Task: estimate the hybrid DFT (HSE06) result for the (100) surface of Au2Cu2SnBi (space group I4mm) (4.2 Å film).
Answer: vacuum work function 3.98 eV

Q: What does r2SCAN+SOC give for Zn_Mg in trigonal Ni2LaMgP2 (space group P-3m1) (1-in-4 replacement)?
A: The DOS near E_F (about ±0.4 eV) is 0.441 states/eV per atom.

Q: What does SCAN give for Sb_Te in tetragonal Mg2SeTe (space group P4/mmm) (1-in-8 replacement) (remark: doubtful: it includes the strain energy of another functional's geometry)?
A: The substitutional energy is 2.34 eV.

Task: estimate the DFT (r2SCAN) result for the monoclinic Cu3Ni2Y2 (100) surface (space group C2/m) (4.4 Å thick film).
Answer: DOS near E_F (about ±0.2 eV) 0.430 states/eV per atom

Task: estimate the r2SCAN+D3(BJ) result for a nanosheet of orthorhombic SnZrS2Se2 (space group Pmn2_1) (layer number N = 1) (remark: doubtful: it includes the strain energy of another functional's geometry).
Answer: enthalpy of formation -0.98 eV/atom

Task: estimate the PBEsol+DMFT result for a slab model of the (100) surface of PtIr2Fe (slab thickness of about 8 Å).
Answer: theoretical band-gap energy 0.00 eV

Q: What does DFT (PBEsol) give for tetragonal AuIrY2C (space group P4/mmm)?
A: The enthalpy of formation is -0.72 eV/atom.

Task: estimate the PET-OMAD-S (machine-learned potential) result for orthorhombic Al2Sc3Lu3N (space group Fmm2).
Answer: cell volume per atom 20.3 Å^3/atom

Task: estimate the r2SCAN+D3(BJ) result for V substituting for Mg in MgO (space group Fm-3m) (1 in 27) (remark: doubtful).
Answer: theoretical maximum gap around the Fermi energy 3.541 eV
Experiment gives undoped MgO (rock salt, Fm-3m) a band gap of 7.83 eV.

Task: estimate the DFT (r2SCAN) result for Ta_Ru⁰ (next to 4 Ta and 4 Ti) in trigonal Ru6NbTa2Ti3 (space group P-3m1) (pure-element reservoirs, 36-atom supercell).
Answer: ΔE_f 0.38 eV

Task: estimate the PBEsol0 result for orthorhombic Au4Cs2AsP (space group Amm2).
Answer: theoretical band-gap energy 2.26 eV

Task: estimate the HSEsol+SOC result for the orthorhombic Ga2BAs2Sb (100) surface (space group Imm2) (9.7 Å thick film).
Answer: theoretical smallest direct gap 1.418 eV

Task: estimate the EAM (force field) result for the (100) surface of ZrPd2Cu (space group I4/mmm) (7.9 Å film).
Answer: E_surf 1.78 J m⁻²

Task: estimate the DFT (r2SCAN) result for Te_Ti in tetragonal TiSrO3 (1-in-8 replacement).
Answer: length of lattice vector a 5.558 Å, c-axis lattice parameter 7.947 Å, average nearest-neighbor distance at the 6-coordinate dopant site 2.101 Å and atomic volume change ΔΩ/Ω_0 3.005 %

Q: What does rev-vdW-DF2 give for the (11-20) surface of La2RhAs2 (space group P63/mmc) (8.5 Å film)?
A: The vacuum work function is 3.70 eV.

Task: estimate the HISS result for V_Pt⁰ (site 5 of 5) in tetragonal Pt14MnNb (space group P4/mmm) (cell size N_atoms = 32).
Answer: DOS near E_F (about ±0.4 eV) 0.528 states/eV per atom, degree of spin polarisation around E_F -18.05 % and largest atomic spin magnetic moment 4.457 Bohr magnetons

Task: estimate the DFT (PBEsol) result for Cd substituting for In (site 1 of 4) in In4NPAs2 (space group Pm) (1 in 16).
Answer: substitutional energy 0.78 eV

Q: What does DFT (r2SCAN) give for the orthorhombic Rh2W (010) surface (space group Pnma) (8.7 Å thick film)?
A: The E_surf is 2.74 J m⁻².

Task: estimate the DFT (r2SCAN) result for the tetragonal FeBaSi3 (100) surface (space group I4mm) (12.7 Å thick film) (remark: doubtful: it includes the strain energy of another functional's geometry).
Answer: E_surf 0.42 J m⁻²

Q: What does r2SCAN+D4+SOC give for Sb_Ga⁰ (site 4 of 6) in monoclinic Ga6P4AsSb (space group Pm) (pure-element reservoirs, 24-atom supercell)?
A: The ΔE_f is 2.75 eV.

Q: What does MS0 give for cubic CoMoTi2 (space group Fm-3m)?
A: The DOS near E_F (about ±0.4 eV) is 0.744 states/eV per atom.

Task: estimate the r2SCAN+D3(BJ) result for a sheet of At2Br (space group C2) (4 layers).
Answer: E_vac − E_VBM 6.15 eV

Q: What does DFT (LDA) give for Se_S (site 2 of 10) in triclinic InZn3AgS5 (space group P1) (1-in-20 replacement) (remark: doubtful: it includes the strain energy of another functional's geometry)?
A: The substitutional energy is 0.80 eV.

Q: What does HISS+SOC give for Be2HgZnSe4 (space group Cm)?
A: The theoretical band-gap energy is 2.35 eV.

Q: What does AM05+U give for Cu_i⁰ in monoclinic MnScF5 (space group C2/c) (cell size N_atoms = 28)?
A: The net magnetic moment of the simulation cell (spin only) is 19 Bohr magnetons and the largest atomic spin magnetic moment is 4.722 Bohr magnetons.

Task: estimate the OFR2 result for the tetragonal Ag5SF4 (100) surface (space group I4/m) (7.8 Å thick film).
Answer: theoretical band-gap energy 0.00 eV

Task: estimate the r2SCAN-L result for Pb substituting for Al in Ti3ZnAl2 (space group P4/mmm) (1 in 18).
Answer: DOS near E_F (about ±0.4 eV) 0.887 states/eV per atom

Task: estimate the MGGAC result for BaAu2Ga2 (space group I4/mmm).
Answer: DOS near E_F (about ±0.2 eV) 0.538 states/eV per atom

Task: estimate the PET-OMAD-S (machine-learned potential) result for the tetragonal SnRuCa (100) surface (space group P4/nmm) (6.8 Å thick film).
Answer: E_surf 1.19 J m⁻²

Task: estimate the PBEsol+U result for monoclinic V2Ca2SrO8 (space group C2/m) (remark: doubtful: it includes the strain energy of another functional's geometry).
Answer: excess enthalpy over a mechanical mixture of C2/m Ca3V2O8 and C2/m Sr3V2O8 -0.433 meV per atom

Task: estimate the r2SCAN+rVV10 result for Nb_W in triclinic WK2O3S (space group P-1) (1-in-4 replacement).
Answer: theoretical maximum gap around the Fermi energy 2.578 eV and theoretical occupied-unoccupied gap 1.036 eV

Q: What does DFT (r2SCAN) give for the rhombohedral NiTe (11-20) surface (space group R3m) (5.2 Å thick film)?
A: The vacuum work function is 4.65 eV.